Computed values

| compound | symmetry | system | functional | remark | result | lab value |
|---|---|---|---|---|---|---|
| BaSrCa2Pt | P4/mmm, tetragonal | neutral interstitial B atom, 30-atom cell | r²SCAN | - | largest shift of a host atom 0.254 Å | - |
| Y3PtAu2In3 | P31m, trigonal | neutral interstitial H atom, 27-atom cell, from the pure elements | LDA | doubtful: it includes the strain energy of another functional's geometry | defect formation energy -0.71 eV | - |
| RuWNiCuAl4 | Fmm2, orthorhombic | - | GGA-PBEsol | - | bulk modulus 173 GPa | - |
| (11-20)-oriented Ba4N2HBr surface | R-3m, rhombohedral | 4.0 Å film | r²SCAN | - | calculated band gap 1.27 eV | - |
| ordered Ba0.5Ca0.5AuSb | P-3m1, trigonal | neutral vacancy on the Au sublattice, 24-atom cell | r²SCAN | - | mean outward shift of the defect site's first shell of neighbours -0.110 Å; largest shift of a host atom 0.132 Å | - |
| ZrPt6Sn | P4/mmm, tetragonal | Hf-on-Zr substitution, 1 in 4 | AM05 | doubtful: it includes the strain energy of another functional's geometry | substitution energy -0.25 eV | - |
| VSn2TaTe8 | P2/m, monoclinic | - | r2SCAN+D3(BJ) | - | volume 29.5 Å³ per atom | - |
| HfIrCu4 | F-43m, cubic | neutral interstitial H atom, 24-atom cell | r2SCAN+SOC | - | density of states within about 0.4 eV of the Fermi level 0.528 states/eV per atom | - |
| Sc3GaO | Pm-3m, cubic | S-on-O substitution, 1 in 7 | r2SCAN+D3(BJ) | doubtful: it includes the strain energy of another functional's geometry | substitution energy 4.09 eV | - |
| ordered Rh2Al0.5Ga1.5Ge | Cm, monoclinic | - | PET-OMat-S (machine-learned potential) | - | shear modulus (Hill average) 38.37 GPa; Young's modulus (Hill average) 105.2 GPa; highest zone-centre vibration of the computed cell 297.8 cm⁻¹; energy of mixing from Rh2Ga2Ge and Rh2Al2Ge in the P-3m1 structure -0.469 meV/atom; Poisson's ratio (Hill average) 0.370; longitudinal speed of sound in a polycrystal 4.751 km/s | - |
| SnPt2Se6 | - | In substituting for Sn in a sheet, 1 in 4 | r²SCAN | doubtful: the moment doesn't fit the electron count, so bands are partly filled on this k-mesh | net spin moment of the cell 0.512 μB; largest spin moment on one atom 0.040 μB | - |
| Ga2GeSe | I-42d, tetragonal | - | SevenNet-0 (machine-learned potential) | - | elastic constant C44 13.11 GPa; highest zone-centre vibration of the computed cell 203.7 cm⁻¹; Poisson's ratio (Hill average) 0.357; longitudinal speed of sound in a polycrystal 3.280 km/s; transverse speed of sound in a polycrystal 1.548 km/s; elastic Debye temperature 178.3 K | - |
| Lu2NbVO8 | I-4m2, tetragonal | - | SCAN+rVV10 | - | energy of formation -3.36 eV per atom | - |
| (110)-oriented Ag2CuIn4 surface | C2/m, monoclinic | 4.1 Å film | GGA-PBEsol | - | surface energy 0.84 J/m² | - |
| SrMg2Y | P4/mmm, tetragonal | neutral Y on the Sr site, 32-atom cell | r²SCAN | - | mean outward shift of the defect site's first shell of neighbours -0.072 Å; largest shift of a host atom 0.100 Å | - |
| BaLaNO | Pca21 | (010) surface, 8.6 Å film | GGA-PBEsol | - | surface energy 0.42 J/m² | - |
| Ba2LaRuO6 | P-1, triclinic | - | OFR2 | not the ground state | largest spin moment on one atom 1.975 μB | ordered moment 1.96 μB (powder, for Ru, neutron diffraction) |
| SiGeC3 | Cm, monoclinic | - | MACE-MPA-0 (machine-learned potential) | - | shear modulus (Hill average) 109.2 GPa; Young's modulus (Hill average) 271.2 GPa; highest zone-centre vibration of the computed cell 842.5 cm⁻¹; energy of mixing from Si2C3 and Ge2C3 in the Cm structure -28.03 meV/atom; Poisson's ratio (Hill average) 0.242; longitudinal speed of sound in a polycrystal 8.577 km/s | - |
| L12-ordered Fe3Pt | - | Au-on-Fe substitution, 1 in 24 | r²SCAN | doubtful: the cells may differ in a second way, such as a distortion that only some of them made, so their differences needn't come from the stated change | density of states within about 0.4 eV of the Fermi level 0.756 states/eV per atom; spin polarisation near the Fermi level -72.19 %; net spin moment of the cell 72 μB; largest spin moment on one atom 3.214 μB | - |
| D0c Pt3Al | - | Ni-on-Pt substitution (site 1 of 2), 1 in 24 | r²SCAN | - | density of states within about 0.4 eV of the Fermi level 0.524 states/eV per atom | - |
| La2SnI2 | P-3m1, trigonal | - | rVV10 | - | energy of formation -1.41 eV per atom | - |
| chalcopyrite CuInS2 | I-42d, tetragonal | Fe-on-In substitution, 1 in 8 | GGA-PBEsol | - | substitution energy 0.95 eV | - |
| In2Al3P4Sb | Cm | - | GGA-PBEsol | - | lowest optical phonon at the zone centre (negative if imaginary) 54.06 cm⁻¹ | - |
| ordered ZrIBr0.5Cl0.5 | P1, triclinic | - | PET-OMat-S+D3(BJ) (machine-learned potential) | - | bulk modulus 27 GPa | - |
| BaCaZn2Ge2 | P-3m1 | neutral Zn vacancy, 24-atom cell, from the pure elements | LDA | doubtful: it includes the strain energy of another functional's geometry | defect formation energy 1.28 eV | - |
| ordered Hf0.6Zr0.4S1.6Te0.4 | Cm, monoclinic | two-dimensional crystal, 1 layer | rVV10 | - | work function 5.17 eV | - |
| GdSi | Pnma | (010) surface, 7.7 Å film | PBEsol+U | - | density of states within about 0.2 eV of the Fermi level 0.548 states/eV per atom; spin polarisation near the Fermi level 18.32 %; largest spin moment on one atom 7.022 μB | - |
| (110)-oriented RuRhAl2 surface | Fm-3m, cubic | 4.2 Å film | MVS | - | work function 4.74 eV | - |
| Al2Si2O7 | C2/m | (010) surface, 8.1 Å film | GGA-PBEsol | - | ionization potential 7.67 eV | - |
| (100)-oriented ordered SnS0.2Se0.8 surface | I4/mmm, tetragonal | 8.4 Å film | TM | - | calculated smallest direct gap 0.791 eV | - |
| (001)-oriented Nb2V2C3 surface | C2/m, monoclinic | 14.9 Å film | GGA-PBEsol | - | density of states within about 0.2 eV of the Fermi level 0.566 states/eV per atom | - |
| Sc2VNi9 | P4/mmm, tetragonal | - | r²SCAN | - | lattice constant a 3.615 Å; lattice constant c 10.87 Å | - |